Simulation summary

[r²SCAN] Zn2SiO4 (space group R-3): E_form = -2.3 eV/atom; vs lab value: formation enthalpy = -1642 kJ/mol (trigonal)
[vdW-DF-cx] TaSeBr (space group C2/m, #12): E_form = -0.8 eV/atom
[r²SCAN] Ag6Sn6WSb3Te16 (space group R-3m, #166): E_form = -0.1 eV/atom
[LDA] Zr3Co4Si4 (space group Immm, #71): E_form = -0.9 eV/atom
[PBEsol] rock-salt SrO (space group Fm-3m): E_form = -2.8 eV/atom; vs lab value: formation enthalpy = -592 kJ/mol (298 K, Kubaschewski thermochemical tables)
[r²SCAN+rVV10] BaSr3In2O6Cl2 (space group P21): E_form = -2.7 eV/atom
[r²SCAN+U] MgW5O16 (space group Pc): E_form = -2.2 eV/atom
[r²SCAN+U+rVV10] Na2Mo3F20 (space group P-3): E_form = -2.6 eV/atom
[r²SCAN+rVV10] SiTe2 (space group I-43m, #217), without spin polarization: E_form = 0.0 eV/atom
[r²SCAN] LiYMgBN3 (space group P3m1): E_form = -1.3 eV/atom
[r²SCAN+rVV10] MgIn10Se10S6 (space group C2/m, #12): E_form = -0.8 eV/atom
[r²SCAN+rVV10] BaSrC3 (space group P21/m): E_form = -0.1 eV/atom